First-principles data

Compound; Symmetry; System; Functional; Mean atomic volume [Å3/atom]; measured
Mg2ZrNi4Ge; P4/mmm, no. 123; -; MACE-MPA-0 (machine-learned potential); 14.2; -
VRu3; P63/mmc; -; SevenNet-l3i5 (machine-learned potential); 13.8; -
PtZn7Ni; Fmm2; -; PBEsol; 13.3; -
W3MoSe6Te2; Pmm2; -; rev-vdW-DF2; 21.9; -
beta-O; R-3m, no. 166; at 1.5 GPa; CHGNet 0.3.0+D3(BJ) (machine-learned potential); 16.5; -
Ca4Ni4Al; C2/m, no. 12; under biaxial strain of +1.5% in the (010) plane; HISS; 21.1; -
YScZnIn; P4/nmm, no. 129; -; PET-MAD-S 1.6 (machine-learned potential); 22.5; -
Nb2Sn3S6Se4; P3m1, no. 156; -; rev-vdW-DF2; 22.5; -
In2NP; P3m1, no. 156; P3m1 ordering, 50% unlike pairs; PET-OMat-S (machine-learned potential); 21.0; -
YWO4; Cmmm; -; PBEsol; 12.9; -
CaLaGdCu6; P63/mmc, no. 194; -; PBEsol; 18.8; -
W3VS8; P-6m2, no. 187; -; BEEF-vdW; 19.4; -
Nb3Co2NiSi3; P3m1, no. 156; -; PBEsol; 14.9; -
ST12 Ge; -; under biaxial strain of +1% in the (001) plane; r²SCAN+rVV10; 21.0; unstrained Ge (P43212): volume = 20.45 Å³/atom (diffraction)
C16H10ZnN4O2; P-1; -; r²SCAN+D3(BJ); 9.7; -
Ta2MoTe6; C2/m, no. 12; -; r²SCAN+rVV10; 27.1; -